First-principles data

r²SCAN+rVV10 run on lutetium nickel gallium sulfide (LuNiGa₂S₅) (No. 7) finished: maximum atomic magnetic moment μ_max = 0.71 μ_B, J_s = 0.00 T, absolute spin polarisation at the Fermi level = 0.00 %, energy by which FM order is favored over the best competing order = -19.3 meV per magnetic atom
r2SCAN run on GaMn₆SiC₂ (No. 225) finished: maximum atomic magnetic moment μ_max = 2.83 μ_B, J_s = 0.00 T, absolute spin polarisation at the Fermi level = 0.00 %, energy by which FM order is favored over the best competing order = -64 meV per magnetic atom
r2SCAN run on YFeIr (P4122) finished: maximum atomic magnetic moment μ_max = 2.91 μ_B, J_s = 0.59 T, absolute spin polarisation at the Fermi level = 20 %, energy by which FM order is favored over the best competing order = 14.4 meV per magnetic atom
r²SCAN+rVV10 run on titanium nickel phosphide (Ti₂Ni₄P₃) (No. 6) (remark: the magnetic order is undecided) finished: maximum atomic magnetic moment μ_max = 0.18 μ_B, J_s = 0.03 T, absolute spin polarisation at the Fermi level = 7 %
r2SCAN run on W3CrPt8 (Pmmm) finished: maximum atomic magnetic moment μ_max = 3.07 μ_B, energy by which FM order is favored over the best competing order = -277 meV per magnetic atom
r2SCAN run on lutetium niobium germanide (LuNbGe) (No. 129) (remark: the magnetic order is undecided) finished: maximum atomic magnetic moment μ_max = 0.18 μ_B, J_s = 0.12 T, absolute spin polarisation at the Fermi level = 31 %, energy by which FM order is favored over the best competing order = 2.7 meV per magnetic atom
r2SCAN run on Co-Pt-Al compound Co₆PtAl (No. 166) finished: maximum atomic magnetic moment μ_max = 2.11 μ_B, J_s = 1.42 T, absolute spin polarisation at the Fermi level = 62 %, energy by which FM order is favored over the best competing order = 116 meV per magnetic atom
r²SCAN+U run on copper cadmium oxide (CuCd₂O₃) (No. 71) finished: maximum atomic magnetic moment μ_max = 0.57 μ_B, J_s = 0.00 T, energy by which FM order is favored over the best competing order = -150 meV per magnetic atom
r2SCAN run on nickel nitride (Ni₉N) (No. 162) finished: maximum atomic magnetic moment μ_max = 0.83 μ_B, J_s = 0.00 T, absolute spin polarisation at the Fermi level = 0.00 %, energy by which FM order is favored over the best competing order = -10 meV per magnetic atom
r²SCAN+U+rVV10 run on Co2Sb2O5 (P-1) finished: maximum atomic magnetic moment μ_max = 2.56 μ_B, J_s = 0.00 T, energy by which FM order is favored over the best competing order = -1 meV per magnetic atom
r2SCAN run on YMn2Si2 (I4/mmm) finished: maximum atomic magnetic moment μ_max = 2.37 μ_B, J_s = 0.00 T, absolute spin polarisation at the Fermi level = 0.00 %, energy by which FM order is favored over the best competing order = -28 meV per magnetic atom; vs experiment: ordered moment 2.4 μB (for Mn, 80 K, neutron powder diffraction)
HSE06 run on lead osmium oxide (PbOs₂O₆) (No. 123) finished: maximum atomic magnetic moment μ_max = 1.05 μ_B, J_s = 0.00 T
HSE06 run on tungsten oxide (W₅O₁₂) (No. 198) finished: maximum atomic magnetic moment μ_max = 1.19 μ_B, J_s = 0.00 T, energy by which FM order is favored over the best competing order = -82 meV per magnetic atom
r²SCAN+rVV10 run on SnCoNiCuS₄ (No. 82) finished: maximum atomic magnetic moment μ_max = 2.15 μ_B, energy by which FM order is favored over the best competing order = -23 meV per magnetic atom
r2SCAN run on hafnium oxide (Hf₃O₅) (No. 2) finished: maximum atomic magnetic moment μ_max = 0.14 μ_B, J_s = 0.01 T, absolute spin polarisation at the Fermi level = 16 %, energy by which FM order is favored over the best competing order = 14 meV per magnetic atom
r²SCAN+rVV10 run on AuCrSnTe5 (Cm) finished: maximum atomic magnetic moment μ_max = 3.14 μ_B, J_s = 0.00 T, absolute spin polarisation at the Fermi level = 0.00 %, energy by which FM order is favored over the best competing order = -39 meV per magnetic atom
HSE06 run on OsMgBiBaO₆ (No. 146) finished: maximum atomic magnetic moment μ_max = 1.35 μ_B, J_s = 0.00 T, energy by which FM order is favored over the best competing order = -29 meV per magnetic atom
r2SCAN run on ScTi3Mn8 (Cm) finished: maximum atomic magnetic moment μ_max = 3.16 μ_B, J_s = 0.00 T, absolute spin polarisation at the Fermi level = 0.00 %
r²SCAN+U run on Fe₂NiSiO₆ (No. 2) finished: maximum atomic magnetic moment μ_max = 3.89 μ_B, energy by which FM order is favored over the best competing order = -128 meV per magnetic atom
r²SCAN+U run on ZnMn3Ti2O8 (Imm2) finished: maximum atomic magnetic moment μ_max = 4.14 μ_B, J_s = 0.00 T, energy by which FM order is favored over the best competing order = -34.7 meV per magnetic atom
r²SCAN+rVV10 run on Mn2Rh2S5 (Pca21) finished: maximum atomic magnetic moment μ_max = 4.06 μ_B, J_s = 0.00 T, energy by which FM order is favored over the best competing order = -182 meV per magnetic atom
r²SCAN+U run on CsFeO2 (P212121) finished: maximum atomic magnetic moment μ_max = 3.67 μ_B, J_s = 0.00 T, energy by which FM order is favored over the best competing order = -349 meV per magnetic atom; vs experiment: CsFeO2 (Pbca): ordered moment 3.9 μB (for Fe, neutron powder diffraction)
r²SCAN+rVV10 run on lanthanum cobalt sulfide (La₂Co₂S₅) (No. 36) finished: maximum atomic magnetic moment μ_max = 2.44 μ_B, J_s = 0.00 T
PBEsol run on FeLaGeH (No. 129) finished: maximum atomic magnetic moment μ_max = 1.35 μ_B, J_s = 0.00 T, absolute spin polarisation at the Fermi level = 0.00 %, energy by which FM order is favored over the best competing order = -44 meV per magnetic atom
r2SCAN run on platinum gold oxide (PtAu₂O₅) (No. 2) (remark: the magnetic order is undecided) finished: maximum atomic magnetic moment μ_max = 0.07 μ_B, J_s = 0.00 T, absolute spin polarisation at the Fermi level = 55 %, energy by which FM order is favored over the best competing order = 2 meV per magnetic atom
r²SCAN+rVV10 run on PtC (P1) (remark: the magnetic order is undecided) finished: maximum atomic magnetic moment μ_max = 0.33 μ_B, J_s = 0.04 T, absolute spin polarisation at the Fermi level = 3 %, energy by which FM order is favored over the best competing order = 0.0 meV per magnetic atom
r²SCAN+rVV10 run on tin iridium oxide (SnIr₂O₆) (No. 136) finished: maximum atomic magnetic moment μ_max = 0.22 μ_B, J_s = 0.00 T, energy by which FM order is favored over the best competing order = -13 meV per magnetic atom
r²SCAN+rVV10 run on tin molybdenum oxide (SnMoO₃) (No. 160) finished: maximum atomic magnetic moment μ_max = 0.85 μ_B, J_s = 0.24 T, absolute spin polarisation at the Fermi level = 81 %, energy by which FM order is favored over the best competing order = 6 meV per magnetic atom
r²SCAN+rVV10 run on niobium telluride (Nb₃Te₅) (No. 12) finished: maximum atomic magnetic moment μ_max = 0.97 μ_B, J_s = 0.00 T, absolute spin polarisation at the Fermi level = 0.00 %, energy by which FM order is favored over the best competing order = -29.5 meV per magnetic atom
r²SCAN+U+rVV10 run on PdTiO2 (Pmma) (remark: the magnetic order is undecided) finished: maximum atomic magnetic moment μ_max = 0.26 μ_B, J_s = 0.04 T, absolute spin polarisation at the Fermi level = 44 %, energy by which FM order is favored over the best competing order = 0.0 meV per magnetic atom
r²SCAN+rVV10 run on manganese silver arsenide (Mn₅AgAs₂) (No. 140) finished: maximum atomic magnetic moment μ_max = 3.91 μ_B, J_s = 0.00 T, absolute spin polarisation at the Fermi level = 0.00 %, energy by which FM order is favored over the best competing order = -84 meV per magnetic atom
r²SCAN+U run on BaCoInO4 (P212121) finished: maximum atomic magnetic moment μ_max = 2.80 μ_B, J_s = 0.00 T, energy by which FM order is favored over the best competing order = -12 meV per magnetic atom